According to MACE-MPA-0 (machine-learned potential), Fe2PdPtTe8 (space group C2/m) has an E_f of -0.25 eV atom⁻¹. According to TM, HfPt (space group Pmma) has an E_f of -0.94 eV atom⁻¹. When HfPt (Cmcm) is measured, the formation enthalpy is -226 kJ/mol (experimental value quoted from Gachon et al.).